DFT results

r²SCAN gives NaNi4H8 [C2/m] a first-step weight loss due to H₂ release of 0.38 %. r²SCAN gives orthorhombic LaGaO3 [Pnma] a compression modulus of 180 GPa. Experiment gives it a bulk modulus of 165 GPa (second-order Birch-Murnaghan fit to published V-P data). r2SCAN+DMFT at 600 K gives CaNi2O4 [Cmcm] a magnetic-ion contribution to the states at the poorer edge of that gap of 0.00 %. r2SCAN+U predicts that Na₂MgGeO₄ [P2/c] has a mass density of 4.21 g cm⁻³. r2SCAN+D4 predicts that Ge3SbTe6 [P21/m] has a mass density of 6.01 g cm⁻³, a decomposition energy (negative if stable) of 102 meV atom⁻¹ and a total density of states (TDOS) at E_F of 0.24 per eV per atom. HSE predicts that K₄BeAs₂ [R3̄m] has a computed minimum direct band gap of 1.63 eV. r²SCAN gives Sc₃SiTe₂ [C2/m] a compression modulus of 70 GPa. derived from the RPA on the volume (on r2SCAN's orbitals) predicts that FeGa₄Al [I4/mcm] has a density (RPA) of 6.34 g cm⁻³. AFQMC on cohesion (against r2SCAN) predicts that Li₂PbGeS₄ [I4̄2m] has a cohesive energy correction ΔE_coh from AFQMC of 0.15 eV per atom. r²SCAN predicts that a Sr₂NdRuO₆(010) slab [Pc] (remark: 4f levels left out) has an ionization potential of 4.8 eV. HSE gives cubic barium zirconate a net magnetic moment μ of 0.0 μB/atom. r²SCAN gives a CaAsP₂(011̄) slab [P1̄] a surface formation energy of 0.7 J/m2.